Compound & Space group & System & Method & Remark & Cell volume per atom [Å³ per atom] & lab value \\
\hline
Li$_{2}$SiSe$_{3}$ & Cc, #9 & - & r2SCAN meta-GGA & - & 22.9 & - \\
ordered GeS$_{0.5}$Se$_{0.5}$ & I4$_{1}$/amd, #141 & - & optB88-vdW & - & 22.3 & - \\
hexagonal CdS & - & -2.25% uniaxial strain along [1-100] & DFT (PBEsol) & - & 24.5 & unstrained CdS (P63mc): volume = 25.12 Å³/atom (diffraction) \\
InGaAl2P3Sb & Cm & - & r²SCAN+D3(BJ)-ATM & - & 23.4 & - \\
CdZn$_{3}$Se$_{3}$Te & Pmm2, #25 & - & PET-OMAD-S (machine-learned potential) & - & 25.1 & - \\
Sn2STe & Cm & - & DFT (PBEsol) & - & 27.1 & - \\
Cu$_{4}$Sn & I4/m, #87 & +1.6% biaxial strain in the (001) plane & optB88-vdW & - & 14.1 & - \\
chalcopyrite AgTlSe$_{2}$ & - & - & r2SCAN meta-GGA & - & 29.3 & AgTlSe2 (P-31m): volume = 28.01 Å³/atom (diffraction) \\
L12 FePt$_{3}$ & Pm$\bar{3}$m, #221 & - & r2SCAN meta-GGA & not the ground state & 14.7 & volume = 14.42 Å³/atom (diffraction) \\
TiPtAl$_{5}$ & P4/mmm, #123 & - & SevenNet-0 (machine-learned potential) & - & 16.6 & - \\
ZrNi$_{2}$Sn & Fm$\bar{3}$m, #225 & - & LAK & - & 16.1 & volume = 15.45 Å³/atom (diffraction) \\
BaSiN$_{2}$ & I$\bar{4}$2d, #122 & +1.6% biaxial strain in the (110) plane & PET-OMat-S (machine-learned potential) & - & 15.0 & unstrained BaSiN2 (Cmce): volume = 15.09 Å³/atom (150 K, diffraction) \\